Computed values

β-O7Si2Y2 [C2/m], +2.25% shear strain between [010] and [100] by PBEsol0 => calculated smallest direct gap 7.140 eV
Ba2BiTaO6 [P4/mmm], at 16 GPa by SCAN => density of states within about 0.2 eV of the Fermi level 0.112 states/eV per atom
AsPSnZn [Pmm2], -1% uniaxial strain along [010] by revPBE+D3(BJ) => calculated band gap 0.23 eV
BiSbSeTe2 [Cm], +2% biaxial strain in the (001) plane, other dimensions held by PBE+D3(BJ) => calculated smallest direct gap 0.270 eV
ClGdO3Se [Pnma] by PBE+U => lattice constant a 7.510 Å, lattice constant b 7.132 Å, lattice constant c 8.941 Å
Sn [Fd-3m], at 8 GPa by DFT-PBE => volume 31.7 Å³/atom; vs observed: Sn (Fd-3m) at ambient pressure: volume = 34.19 Å³/atom (diffraction)
HfZr2TiO8 [C222], -1% biaxial strain in the (001) plane by mBJ (remark: doubtful) => hole mass (harmonic mean over directions) 3.485 m_e
As2S3Sb2SeTe2, ultrathin sheet by DFT-PBEsol (remark: without LO-TO splitting) => highest zone-center phonon frequency 305 cm-1
NbS2Se2W [Pm], -0.75% uniaxial strain along [010] by PBE+D3(BJ) => lattice constant a 5.686 Å, lattice constant b 3.255 Å, lattice constant c 12.42 Å, density 7.208 g/cm³, mean distance to the nearest neighbour 2.473 Å, shortest distance from S to its first shell of neighbours 2.423 Å
GePd4V [P-6m2] by MACE-MPA-0 (machine-learned potential) => bulk modulus 151 GPa
zinc blende AsGa [F-43m], -1.2% biaxial strain in the (110) plane by DFT (LDA) => energy relative to the unstrained cell 3.316 meV/atom, mean in-plane stress, positive in tension -1.973 GPa
Ta3W2C3Si2 [R3m] by PET-OMAD-S (machine-learned potential) => lowest optical phonon at the zone centre (negative if imaginary) -28.58 cm⁻¹